DFT results

[DFT-r2SCAN] tetragonal In₄GeS₃ (#139): volume = 22.1 Å³/atom
[MACE-MPA-0 (machine-learned potential)] tetragonal Pt₃Ni₂Au (#123): volume = 14.6 Å³/atom
[DFT-HSE06] rhombohedral Nb₃Mo₃PbSi (#146): volume = 16.6 Å³/atom
[DFT-r2SCAN] hexagonal Ti₂TaCu₆ (#191): volume = 13.2 Å³/atom
[PET-MAD-S 1.6 (machine-learned potential)] tetragonal Si₄CSn₃ (#115): volume = 22.1 Å³/atom
[EAM (force field)] orthorhombic TaCo (#63) (remark: doubtful: it relaxed to a cell whose proportions differ from the given one's by over 8%): volume = 14.5 Å³/atom
[DFT-r2SCAN] tetragonal BaMg₃La₂ (#123): volume = 34.7 Å³/atom
[rVV10] rhombohedral ErHCl (#166): volume = 18.9 Å³/atom; vs observed: volume = 17.95 Å³/atom (diffraction)
[DFT-PBEsol] Zr3CuN (Cmcm): volume = 16.1 Å³/atom
[SevenNet-l3i5 (machine-learned potential)] tetragonal NbW₄ (#87): volume = 16.4 Å³/atom
[PET-MAD-S 1.6 (machine-learned potential)] monoclinic Ti₂Te₃ (#12): volume = 25.1 Å³/atom
[DFT-PBEsol] BaZnCl4 (Pbcn): volume = 27.7 Å³/atom; vs observed: volume = 28.37 Å³/atom (diffraction)